Task: estimate the r²SCAN+rVV10 result for 4Ha-NbSe₂.
Answer: ΔH_f -1.0 eV atom⁻¹

Q: What does r²SCAN+rVV10 give for LuCuS2 [P21/c]?
A: The ΔH_f is -1.5 eV atom⁻¹.

Q: What does r2SCAN meta-GGA give for tetragonal Be₈BC₂N [P4/mmm]?
A: The ΔH_f is -0.3 eV atom⁻¹.

Task: estimate the r2SCAN meta-GGA result for trigonal Na₂TcPb [P3m1].
Answer: ΔH_f -0.1 eV atom⁻¹

Q: What does r2SCAN meta-GGA give for hexagonal CuGe₃ [P6₃/mmc]?
A: The ΔH_f is 0.3 eV atom⁻¹.

Q: What does r²SCAN+rVV10 give for monoclinic Th₂HfZr₃Se₆S₆ [Pm]?
A: The ΔH_f is -1.8 eV atom⁻¹.

Q: What does r2SCAN meta-GGA give for cubic HfSb [P2₁3]?
A: The ΔH_f is -0.6 eV atom⁻¹.

Task: estimate the r²SCAN+rVV10 result for monoclinic AuGaTiS₄ [P2₁/c].
Answer: ΔH_f -0.9 eV atom⁻¹

Task: estimate the r²SCAN+rVV10 result for CoSi2Bi [P21/m].
Answer: ΔH_f -0.3 eV atom⁻¹

Task: estimate the r2SCAN meta-GGA result for orthorhombic HfGe₃ [Cmcm].
Answer: ΔH_f -0.3 eV atom⁻¹

Q: What does r²SCAN+rVV10 give for triclinic MnCu₄C₂S₂ [P1̄]?
A: The ΔH_f is -0.2 eV atom⁻¹.

Q: What does r2SCAN meta-GGA give for tetragonal BaMn₂PN [I4mm]?
A: The ΔH_f is -0.8 eV atom⁻¹.

Task: estimate the r2SCAN meta-GGA result for GdSc3O6 [Ibca].
Answer: ΔH_f -3.8 eV atom⁻¹

Task: estimate the r2SCAN meta-GGA result for monoclinic Zr₃Nb₄N₈ [P2/m].
Answer: ΔH_f -1.5 eV atom⁻¹

Task: estimate the r²SCAN+U result for tetragonal FeScRuO₅ [I4/mmm].
Answer: ΔH_f -2.0 eV atom⁻¹

Q: What does r2SCAN meta-GGA give for monoclinic InZr₂SiN₅ [C2/c]?
A: The ΔH_f is -1.3 eV atom⁻¹.

Task: estimate the r²SCAN+rVV10 result for monoclinic Y₂MoO₅(O₂) [P2₁].
Answer: ΔH_f -2.9 eV atom⁻¹

Q: What does r²SCAN+rVV10 give for orthorhombic Mg₂HfSe₄ [Cmmm]?
A: The ΔH_f is -1.5 eV atom⁻¹.

Task: estimate the r2SCAN meta-GGA result for triclinic Tm₄B₃C₄ [P1̄].
Answer: ΔH_f -0.7 eV atom⁻¹

Q: What does r²SCAN+rVV10 give for monoclinic Bi₂Sn₂O₅ [P2₁]?
A: The ΔH_f is -1.5 eV atom⁻¹.

Q: What does r2SCAN meta-GGA give for triclinic SrCuF₆ [P1̄]?
A: The ΔH_f is -2.4 eV atom⁻¹.

Q: What does r2SCAN meta-GGA give for orthorhombic Ni₂TaSi [Pmc2₁]?
A: The ΔH_f is -0.5 eV atom⁻¹.

Q: What does r²SCAN+U give for ZnFe5O8 [F-43m]?
A: The ΔH_f is -1.7 eV atom⁻¹.

Task: estimate the r2SCAN meta-GGA result for hexagonal RbAu [P6₃/mmc].
Answer: ΔH_f -0.2 eV atom⁻¹

Task: estimate the HSE06 hybrid DFT result for tetragonal Na₄Li₂Co₂O₅ [P4₂/mnm].
Answer: ΔH_f -1.4 eV atom⁻¹

Experimentally, NbMn2 (P63/mmc) has a formation enthalpy of -45.2 kJ/mol (at 298 K, by drop calorimetry).
Task: estimate the r²SCAN+rVV10 result for C14 NbMn₂.
Answer: ΔH_f -0.1 eV atom⁻¹

Task: estimate the r²SCAN+rVV10 result for RuSiO6 [Cm].
Answer: ΔH_f -1.6 eV atom⁻¹

Q: What does GGA-PBEsol give for cubic NiPd₆Sn [Fm3̄m]?
A: The ΔH_f is -0.2 eV atom⁻¹.

Q: What does r2SCAN meta-GGA give for Sn3Ge5 [Aem2]?
A: The ΔH_f is 0.0 eV atom⁻¹.

Q: What does r2SCAN meta-GGA give for rhombohedral KNdTc₂O₆ [R32]?
A: The ΔH_f is -2.2 eV atom⁻¹.

Task: estimate the r2SCAN meta-GGA result for trigonal V₄CrRh [P3̄m1].
Answer: ΔH_f -0.2 eV atom⁻¹

Task: estimate the r²SCAN+rVV10 result for Ba3BiAs [Pnma].
Answer: ΔH_f -1.2 eV atom⁻¹